iridium in R3̄m was studied in r²SCAN, where its DOS near E_F (about ±0.2 eV) equals 1.039 states/eV per atom, its Fermi velocity averaged over the Fermi surface equals 5.502 10⁵ m/s, its isotropic shear modulus μ (Hill approximation) equals 184.4 GPa, its isotropic Young's modulus in the Voigt–Reuss–Hill (VRH) scheme equals 475.6 GPa, its E − E_fcc equals 60.57 meV atom⁻¹ and its Poisson's ratio (Hill) equals 0.289. Experiment gives Ir (Fm-3m) a Young's modulus of 524 GPa (bulk value) and a Poisson's ratio of 0.26. Experiment gives Ir (fcc, Fm-3m) a shear modulus of 209 GPa.